When Li3NbO4 (space group I-42m) is calculated with RPA@r²SCAN, the ΔHf is -2.5 eV/atom.

When Zr3PtGa5 (space group P-62m) is calculated with AM05 (remark: doubtful: it includes the strain energy of another functional's geometry), the ΔHf is -0.7 eV/atom.

We ran r²SCAN on LaSb (space group P6_3/mmc) and found that its ΔHf is -1.4 eV/atom. Measurements on LaSb (Fm-3m) find a formation enthalpy of -261.1 kJ/mol (300 K, direct-reaction isoperibol calorimetry).

We ran HSE06 on Ca8Ir (space group Fm-3m) (remark: doubtful: it includes the strain energy of another functional's geometry) and found that its ΔHf is -0.1 eV/atom.

We ran PBEsol on CuAsTe3 (space group Cmc2_1) and found that its ΔHf is 0.0 eV/atom.

We ran PBEsol on LaZn2Si2N (space group P4/mmm) and found that its ΔHf is -0.2 eV/atom.

When YFeIn (space group C2/m) is calculated with vdW-DF-cx (remark: doubtful: it includes the strain energy of another functional's geometry), the ΔHf is -0.2 eV/atom.

We ran SevenNet-l3i5 (machine-learned potential) on Hf2VCr2N5 (space group R3m) and found that its ΔHf is -1.1 eV/atom.

We ran PBEsol on HfZr5C6 (space group P6/mmm) and found that its ΔHf is -0.2 eV/atom.

We ran HSE06 on TiHf2NbO8 (space group C222) (remark: doubtful: it includes the strain energy of another functional's geometry) and found that its ΔHf is -3.3 eV/atom.

When Hf2AuAs4 (space group P-4m2) is calculated with r²SCAN, the ΔHf is -0.7 eV/atom.

When Cr2ZnC (space group R-3m) is calculated with PBEsol, the ΔHf is -0.1 eV/atom.

We ran PBEsol on VCr2AlB4 (space group Pmmm) and found that its ΔHf is -0.6 eV/atom.

We ran SevenNet-0 (machine-learned potential) on Li2MgSn (space group F-43m) and found that its ΔHf is -0.3 eV/atom.

We ran optPBE-vdW on PbHg2ZnTe4 (space group R3m) (remark: doubtful: it includes the strain energy of another functional's geometry) and found that its ΔHf is -0.1 eV/atom.

We ran PBEsol on Nb3Cr5 (space group Im-3m) and found that its ΔHf is 0.1 eV/atom.

We ran LDA on RbZrBr3 (space group P6_3/mmc) and found that its ΔHf is -1.8 eV/atom.

We ran WC on YSc4AlN6 (space group P3m1) (remark: doubtful: it includes the strain energy of another functional's geometry) and found that its ΔHf is -1.8 eV/atom.

We ran r²SCAN on Rb3MnO4 (space group I-42m) and found that its ΔHf is -1.8 eV/atom.

When BaAg2AlS4 (space group I-42m) is calculated with vdW-DF-cx (remark: doubtful: it includes the strain energy of another functional's geometry), the ΔHf is -1.1 eV/atom.

We ran PBEsol+D3(BJ) on KLi2LaCl6 (space group R3) (remark: doubtful: it includes the strain energy of another functional's geometry) and found that its ΔHf is -2.2 eV/atom.

We ran RPA@PBEsol on Au2NiSn (space group P4/mmm) (remark: doubtful: it includes the strain energy of another functional's geometry) and found that its ΔHf is 0.0 eV/atom.

When In2Ti2O7 (space group C2/m) is calculated with SCAN+rVV10, the ΔHf is -2.7 eV/atom.

We ran SevenNet-0 (machine-learned potential) on CuPbF6 (space group P-3) (remark: doubtful: it relaxed to a cell whose proportions differ from the given one's by over 8%) and found that its ΔHf is -1.7 eV/atom.